Calculated properties

Cu2InGaO4 in P-3m1 by PBE+U+D3(BJ) → K0 131 GPa
Bi2Te3, sheet by r2SCAN meta-GGA → lowest optical phonon frequency at Γ (imaginary shown as negative) 35.86 1/cm
Ta4Si3Ge in Pmmm, P = 10 GPa by LAK → DOS within ~0.2 eV of EF 0.367 states/eV per atom
NbMoCo4 in F-43m, +1% uniaxial strain along [111] by MACE-MPA-0 (machine-learned potential) → volume per atom 12 Å³ per atom
Sn5Si11 in Pm by r2SCAN meta-GGA → formation energy from the elements 0.2 eV atom⁻¹
Sb2SeTe2, two-dimensional crystal by DFT (PBEsol) → E_vac − E_CBM 4.4 eV
FeCoB2 in Amm2, -2% strain applied along the [100] axis by SevenNet-0 (machine-learned potential) → total energy per atom referenced to zero strain 1.538 meV/atom, uniaxial normal stress (compression negative) -2.830 GPa
Ni4AgCuSn2 in R-3m by MACE-MPA-0 (machine-learned potential) → shear modulus (VRH average) 29.14 GPa, E_VRH 81.78 GPa, elastic stiffness coefficient c11 229.1 GPa, elastic stiffness coefficient c12 112.1 GPa, elastic stiffness coefficient c13 88.57 GPa, elastic stiffness coefficient c33 229.0 GPa
Ti2Nb3N5 in C2/m, +1% strain applied along the [100] axis by PET-MAD-S 1.6 (machine-learned potential) → volume per atom 10 Å³ per atom
WMoS3Se in P3m1, (0001)-plane biaxial strain: +3% by PBE+D3(BJ) → (0001) out-of-plane strain -0.994 %
HfZrCN in P3m1 by DFT (PBE) → DOS within ~0.2 eV of EF 0.447 states/eV per atom, Fermi velocity averaged over the Fermi surface 3.918 10⁵ m/s, unscreened plasma energy averaged over polarisation directions 4.005 eV, basal-plane Drude plasma energy ħω_p 3.328 eV, ωp ∥ c 5.097 eV, direction-averaged ρλ 14.17 10⁻¹⁶ Ω m²
ScInN2 in C2/m by DFT (PBEsol) → θD from elastic constants 606.8 K
grattarolaite (Fe3PO7) in R3m, +2.4% (0001) biaxial strain, out-of-plane dimension fixed by DFT-LDA (remark: not the ground state) → highest spin moment of any atom 4.159 Bohr magnetons [experimental value: unstrained Fe3PO7 (rhombohedral, non-centrosymmetric, R3m): ordered moment 4.3 μB (powder, for Fe)]
Sn2Sb2Te5 in R3m, -1% biaxial strain in the (0001) plane by r2SCAN+rVV10 → cell parameter a 4.297 angstrom, unit-cell edge length c 55.44 angstrom, mass per unit volume 6.288 g cm⁻³, nearest-neighbor distance averaged over all atoms 3.004 angstrom, minimum distance from Te to its nearest neighbors 2.954 angstrom, maximum first-shell Te–neighbour separation r_max 3.374 angstrom
In2Ga2SeTe3 in Fmm2, -2.25% biaxial strain in the (001) plane by HSEsol (remark: doubtful: the step to a band edge, which was taken from another method's bands, may not hold here) → calculated band-gap energy 0.0 eV
InAlPSb in Pmm2, fixed InGaPSb cell by DFT (PBE) → θD from elastic constants 280.6 K
bcc Fe in Im-3m by DFT (PBE) → DOS within ~0.2 eV of EF 0.966 states/eV per atom, Fermi velocity averaged over the Fermi surface 3.999 10⁵ m/s, spin polarization ratio near the Fermi energy 46.27 %, shear modulus (VRH average) 84.32 GPa, E_VRH 221.4 GPa, elastic stiffness coefficient c11 287.2 GPa [experimental value: shear modulus 82 GPa (α bcc), Young's modulus 200 GPa (bcc, 298 K), C11 241 GPa (α, 298 K)]
MnSbSe2I in C2/m, spins antiparallel between neighbouring (001) planes by mBJ → highest spin moment of any atom 4.291 Bohr magnetons
Sb2RuFeO6 in Pmm2 by DFT (PBEsol) (remark: doubtful) → DOS within ~0.2 eV of EF 0.355 states/eV per atom, spin polarization ratio near the Fermi energy -57.30 %, highest spin moment of any atom 3.458 Bohr magnetons
Rb4GeS4 in P-43m, (001)-plane biaxial strain: -1.5% by HSE06@PBE → calculated Eg (direct) 3.439 eV
spinel Y2CdSe4 by BLYP → calculated Eg (direct) 0.675 eV
Fe2Ni in I4/mmm, at 4.5 GPa by DFT (PBEsol) → DOS within ~0.2 eV of EF 0.801 states/eV per atom, Fermi velocity averaged over the Fermi surface 3.522 10⁵ m/s, spin polarization ratio near the Fermi energy -0.71 %, highest spin moment of any atom 2.319 Bohr magnetons
Ta2VC3 in I4/mmm, -0.75% biaxial strain in the (001) plane by DFT (PBE) → volume per atom 10 Å³ per atom
MoReS2Se2, two-dimensional crystal, strained +0.75% along both in-plane axes by DFT (PBEsol) (remark: doubtful) → electron work function 4.1 eV
Nb2AsP in Imm2 by DFT (PBE) (remark: doubtful) → DOS within ~0.2 eV of EF 0.184 states/eV per atom
Pb3HfTi2O9 in Cmmm by DFT-LDA → electron effective mass 0.68 m_e
BaCaZr2O6 in Amm2 by DFT (PBEsol) → calculated band-gap energy 3.4 eV
KScTi2O6 in P4/mmm by GW (G₀W₀@PBE) → calculated band-gap energy 3.1 eV
PrBi2O4I in P4/mmm, +1% strain applied along the [100] axis by DFT (PBEsol) → net magnetization 0.2 μB per atom
K3SbO3 in I-43m by SevenNet-l3i5 (machine-learned potential) → formation energy from the elements -1.5 eV atom⁻¹
NaLaZr2O6 in I-42m by SevenNet-0 (machine-learned potential) (remark: without LO-TO splitting) → highest Γ-point phonon frequency 772 1/cm
Ti3Pb3S2O2 in C2 by LAK → DOS within ~0.2 eV of EF 0.390 states/eV per atom, spin polarization ratio near the Fermi energy 0.32 %, highest spin moment of any atom 0.898 Bohr magnetons